## Rh6V3W [P21/m]
DFT (r2SCAN) results
V/N: 13.8 Å³ per atom

## Ag3Al4AuY2 [P-4m2]
DFT (r2SCAN) results
V/N: 19.7 Å³ per atom

## MgSSc2 [R3m]
DFT (r2SCAN) results
V/N: 21.9 Å³ per atom

## Al7V8 [P42/mnm]
DFT (r2SCAN) results
V/N: 14.4 Å³ per atom

## Sc4MgRh2Ga [R-3m]
DFT (r2SCAN) results
V/N: 18.3 Å³ per atom

## F7Fe6O5 [P1]
r²SCAN+U results
V/N: 11.2 Å³ per atom

## GeRhV [P4/nmm]
DFT (r2SCAN) results
V/N: 14.2 Å³ per atom

## Ca2Ir3Sn [R-3m]
DFT (r2SCAN) results
V/N: 19.1 Å³ per atom

## MnCr2HfS6 [R3]
DFT (r2SCAN) results
V/N: 18.6 Å³ per atom

## Fe6PdPt [Cmmm]
DFT (r2SCAN) results
V/N: 13.0 Å³ per atom

## RbBe2RhF8 [R-3m]
DFT (r2SCAN) results
V/N: 15.2 Å³ per atom

## Rh3Ta [R-3m]
DFT (r2SCAN) results
V/N: 14.4 Å³ per atom
measured: Rh3Ta (Pm-3m): volume 14.38 Å³/atom (diffraction)

## Tm3Co4Ge13 [Pm-3n]
DFT (r2SCAN) results
V/N: 16.3 Å³ per atom

## O7Pu2Si2 [C2/m]
DFT (r2SCAN) results
V/N: 14.1 Å³ per atom

## La4Ni3Sb8 [I-42m]
r²SCAN+rVV10 results
V/N: 25.7 Å³ per atom

## Cu3F12FeFr2 [C2/m]
r²SCAN+U results
V/N: 15.4 Å³ per atom